Computed values

Within PBEsol, Au8Ba2Bi3P (Pm) is found to have a near-Fermi-level density of states (DOS, window half-width ≈ 0.4 eV) of 0.311 states/eV per atom.
orthorhombic MnCoSi (Pnma) (+3% biaxial strain in the (001) plane) was studied in AM05+SOC, where its near-Fermi-level density of states (DOS, window half-width ≈ 0.4 eV) equals 0.689 states/eV per atom, its maximum spin magnetic moment on a single atom equals 2.880 μ_B and its maximum absolute m$_{orb}$ over all atomic sites equals 0.029 μ_B. Experimentally, unstrained MnCoSi (Pnma) has an ordered moment of 2.2 μB (powder, for Mn, neutron diffraction).
Cs$_4$CrSiBr$_{12}$ (R$\bar{3}$m) was studied in HSE06, where its near-Fermi-level density of states (DOS, window half-width ≈ 0.4 eV) equals 0.574 states/eV per atom, its electron spin polarization in an energy window around E$_F$ equals 36.72 % and its maximum spin magnetic moment on a single atom equals 2.851 μ_B.
PtNi$_3$S$_6$ (R$\bar{3}$) (R$\bar{3}$ chemical order, 50% hetero-pairs) was studied in SOGGA, where its near-Fermi-level density of states (DOS, window half-width ≈ 0.4 eV) equals 0.563 states/eV per atom.
Nb4GaC3 (P63/mmc) (+0.8% biaxial strain in the (0001) plane) was studied in r2SCAN, where its near-Fermi-level density of states (DOS, window half-width ≈ 0.4 eV) equals 0.308 states/eV per atom, its ΔE vs. the undeformed cell equals 2.252 meV per atom and its avg. in-plane stress (+ = tension) equals 3.581 GPa.
Within PBEsol, Mo$_3$InO$_9$ (P6mm) (uniaxial strain ε = +1.2% along [0001]) is found to have a near-Fermi-level density of states (DOS, window half-width ≈ 0.4 eV) of 0.320 states/eV per atom, an electron spin polarization in an energy window around E$_F$ of 13.00 %, a maximum spin magnetic moment on a single atom of 0.189 μ_B, a ΔE vs. the undeformed cell of 0.277 meV per atom and a stress along the uniaxial loading direction (positive for tension) of 0.936 GPa.
Ta$_2$Sn$_2$S$_6$TeSe (Cm) was studied in r2SCAN, where its near-Fermi-level density of states (DOS, window half-width ≈ 0.4 eV) equals 0.283 states/eV per atom.
TaMo$_6$Cr (Cm) was studied in r2SCAN+rVV10, where its near-Fermi-level density of states (DOS, window half-width ≈ 0.4 eV) equals 0.536 states/eV per atom.
Within HSE06, Cu$_3$AuIn$_5$Sn$_3$ (Cm) is found to have a near-Fermi-level density of states (DOS, window half-width ≈ 0.4 eV) of 0.295 states/eV per atom.
Sc2Ge3S3Te3 (R3m) was studied in HSE06, where its near-Fermi-level density of states (DOS, window half-width ≈ 0.4 eV) equals 0.167 states/eV per atom.
Within vdW-DF2, TaTiVHfS$_8$ (P2/m) is found to have a near-Fermi-level density of states (DOS, window half-width ≈ 0.4 eV) of 0.363 states/eV per atom, an electron spin polarization in an energy window around E$_F$ of 47.84 % and a maximum spin magnetic moment on a single atom of 1.661 μ_B.
MnFeCo$_4$Ga$_2$ (R$\bar{3}$m) (R$\bar{3}$m chemical order, 100% hetero-pairs) was studied in r2SCAN, where its near-Fermi-level density of states (DOS, window half-width ≈ 0.4 eV) equals 0.640 states/eV per atom, its electron spin polarization in an energy window around E$_F$ equals -20.84 % and its maximum spin magnetic moment on a single atom equals 3.133 μ_B.